zincblende BeSe
functional: MS2
directionally averaged hole effective mass (harmonic mean): 0.387 mₑ

W$_2$BSi (P$\bar{6}$m2), cell parameters taken from W$_2$CSi
functional: r²SCAN
in-plane ρλ product: 12.09 10⁻¹⁶ Ω m²
ρλ figure of merit for c-axis transport: 5.665 10⁻¹⁶ Ω m²

zincblende AlAs (F$\bar{4}$3m), under 1.5 GPa
functional: WC
directionally averaged hole effective mass (harmonic mean): 0.237 mₑ

ordered Sc$_{0.5}$In$_{0.5}$N (R$\bar{3}$m)
functional: revPBE
E$_{form}$: -0.6 eV/atom

CdO (Fm-3m), at 6 GPa
functional: GGA-PBEsol
remark: without LO-TO splitting
maximum zone-center phonon frequency (no LO-TO splitting): 291 1/cm
measured: CdO (rocksalt, Fm-3m) at ambient pressure: highest zone-centre phonon 262 cm⁻¹ (infrared measurements)

cubic NbC, ε$_{biax}$ = +0.8% in the (111) plane
functional: PET-OMat-S (machine-learned potential)
elastic strain energy: 1.804 meV atom⁻¹
mean in-plane stress (negative in compression): 3.289 GPa

LuBSe$_3$ (R$\bar{3}$c)
functional: LDA
c$_{13}$: 49.72 GPa
c$_{33}$: 67.28 GPa
c$_{44}$: 29.72 GPa
ν (Hill average): 0.327
speed of sound (longitudinal, polycrystalline): 4.042 km s⁻¹
polycrystalline transverse sound velocity: 2.049 km s⁻¹

wurtzite AlN (P63mc)
functional: MACE-MPA-0+D3(BJ) (machine-learned potential)
volume per atom: 10 A^3/atom
measured: volume 10.43 Å³/atom (diffraction)

TiCuAl (F$\bar{4}$3m)
functional: SevenNet-0 (machine-learned potential)
bulk modulus B$_0$: 107 GPa

BeTe (F$\bar{4}$3m), +2% [111] uniaxial strain, lateral dimensions fixed
functional: GFN1-xTB (tight binding)
elastic strain energy: 4.926 meV atom⁻¹
uniaxial stress σ (positive in tension): 3.622 GPa

CuMgPdSn (F$\bar{4}$3m)
functional: r²SCAN
D(E) averaged from about 0.2 eV below to about 0.2 eV above E$_F$: 0.233 states/eV per atom
mean Fermi velocity ⟨v$_F$⟩: 11.64 10⁵ m/s

K (Im$\bar{3}$m), under 3 GPa
functional: GGA-PBEsol
remark: doubtful
ρ(300 K): 1 uOhm cm
measured: K (Im-3m) at ambient pressure: resistivity 6.15 μΩ cm (DC)